In3Ga5As8 (Fmm2) by HSE06 → theoretical largest spacing between adjacent energy levels near the Fermi level 0.839 eV, theoretical HOMO-LUMO gap 0.839 eV
Cu2HfS2Se(001) slab (C2/m), d_slab = 19.9 Å by PBEsol → theoretical Eg (direct) 0.437 eV
CaPtGeSi2 (I4mm) by r2SCAN → cell parameter a 4.279 Å, cell length c 10.02 Å
Sn2Ge3Si7 (Cm) by HSE06 → theoretical largest spacing between adjacent energy levels near the Fermi level 0.772 eV, theoretical HOMO-LUMO gap 0.772 eV
strontium zirconium manganese oxide Sr2ZrMnO6 (Fm-3m) by r2SCAN (remark: not the ground state) → cell parameter a 7.913 Å; vs observed: a = 7.84 Å (polycrystal, X-ray diffraction)
Ba3CaTe3Se (Amm2) by HLE17 (remark: doubtful) → electron effective mass m* 0.49 m0
Sr4Ni8GaSiGe2 (Pm) by PBEsol → ΔEf -0.44 eV/atom
SnGeBi2Se5 (Cm), Cu substituting for Sn, 1 in 4 by HSE06 → theoretical HOMO-LUMO gap 0.000 eV
Ag2CdSiS3Se(010) slab (Cm), d_slab = 11.7 Å by MACE-MPA-0+D3(BJ) (machine-learned potential) → surface energy 0.59 J m⁻²
Co-Ni-Pt compound CoNiPt2 (P-1) by PBEsol → average distance between Co and its 12 nearest neighbours 2.622 Å
calcium lead bromide CaPb2Br6 (C2/m), two-dimensional (2D) nanosheet, 1-layer slab by HSE06 (remark: doubtful: it includes the strain energy of another functional's geometry) → ΔEf -1.46 eV/atom
rubidium iron oxide Rb3FeO3 (C2/m), Cd-on-Fe substitution (Cd_Fe), 1-in-4 replacement by HISS → theoretical largest spacing between adjacent energy levels near the Fermi level 2.235 eV, theoretical HOMO-LUMO gap 2.235 eV, total magnetization of the cell 4 μ_B, largest on-site spin moment 3.933 μ_B
calcium silver selenide CaAg2Se2 (P-3m1), (11-20) facet, d_slab = 8.6 Å by r2SCAN → VBM depth below vacuum 4.87 eV
Mg2Zn3SSe4 (P1) by PET-MAD-S 1.6 (machine-learned potential) → isotropic shear modulus μ (Hill approximation) 24.67 GPa, Hill-averaged Young's modulus 64.70 GPa, maximum phonon frequency at Γ (simulation cell) 333.7 cm^-1, energy relative to the composition-weighted average of Zn5SSe4 and Mg5SSe4 in their I-4 forms 15.84 meV/atom, polycrystalline Poisson's ratio ν (Hill average) 0.312, longitudinal wave speed cL in a polycrystal 4.629 km s⁻¹
tantalum niobium nitride TaNbN (P-3m1), (11-20) facet, d_slab = 9.3 Å by r2SCAN → density of states within about 0.2 eV of the Fermi energy 0.531 states/eV per atom
Mo-W-Pt compound Mo3WPt8 (Immm) by PBEsol → density of states within about 0.4 eV of the Fermi energy 0.791 states/eV per atom, energy relative to the composition-weighted average of MoPt2 and WPt2 in their P6/mmm forms -0.896 meV/atom